Within DFT (PBEsol), tetragonal GaAgMg₂Se₄ (space group I4̄2m) is found to have a mean electron mass of 0.13 electron masses.

Within DFT (r2SCAN), tetragonal sodium cadmium orthophosphate (NaCdPO₄) (space group I4̄) (ε_biax = -1.5% in the (100) plane) is found to have a theoretical smallest direct gap of 4.285 eV.

Within DFT (PBEsol), orthorhombic ordered HgPbTe₀.₅Se₁.₅ (space group Fmm2) is found to have an energy of formation of -0.17 eV per atom.

rhombohedral Zn₂Cd₂CaSe₅ (space group R3m) was studied in DFT (PBEsol), where its lowest optical phonon at the zone centre (negative if imaginary) equals 11.69 cm⁻¹.

Within DFT (PBEsol), tetragonal Al₅TiRh₄ (space group P4/mmm) (remark: without LO-TO splitting) is found to have a top optical phonon of 409 cm⁻¹.

cubic magnesium telluride (MgTe) (space group F4̄3m) was studied in evGW@r2SCAN, where its theoretical band gap equals 4.42 eV. When it is measured, the band gap is 3.67 eV (2 K).

Mg2Hg4Se5S (space group Cm) (-0.75% biaxial strain in the (100) plane) was studied in BEEF-vdW, where its volume equals 29.3 Å³ per atom.

monoclinic ZrHf₂S₅Se (space group Cm) was studied in BEEF-vdW, where its hole mass (harmonic mean over directions) equals 0.368 m_e.

rhombohedral MnFe₃Ta₂ (space group R3̄m) was studied in DFT (r2SCAN), where its volume equals 13.4 Å³ per atom.

Within PET-OMAD-S (machine-learned potential), rhombohedral ordered GaP₀.₆Sb₀.₄ (space group R3m) is found to have a bulk modulus of 65 GPa.

Within DFT (r2SCAN), monoclinic diindium trisulfide (In₂S₃) (space group C2/m) (ε_biax = +3% in the (001) plane) is found to have a lattice constant a of 6.769 Å, a lattice constant b of 11.73 Å, a lattice constant c of 6.537 Å, a density of 4.462 g/cm³, a mean distance to the nearest neighbour of 2.586 Å and a shortest distance from S to its first shell of neighbours of 2.578 Å. As measured, unstrained In2S3 (I41/amd) has a density of 4.63 g/cm³.

Within EAM (force field), MgCuAl (space group Imma) (at 10 GPa) (remark: without LO-TO splitting) is found to have a top optical phonon of 418 cm⁻¹.

rhombohedral AgCaSeI (space group R3̄m) was studied in r2SCAN-L, where its theoretical band gap equals 1.83 eV.

monoclinic RuOsP₄ (space group P2/m) was studied in PET-MAD-S 1.6 (machine-learned potential), where its volume equals 14.7 Å³ per atom.

trigonal ordered Sr₀.₅Ca₀.₅LiP (space group P3̄m1) was studied in TPSS, where its theoretical band gap equals 1.26 eV.

Within DFT (PBEsol), orthorhombic GeSi₄C (space group Imm2) (remark: without LO-TO splitting) is found to have a top optical phonon of 571 cm⁻¹.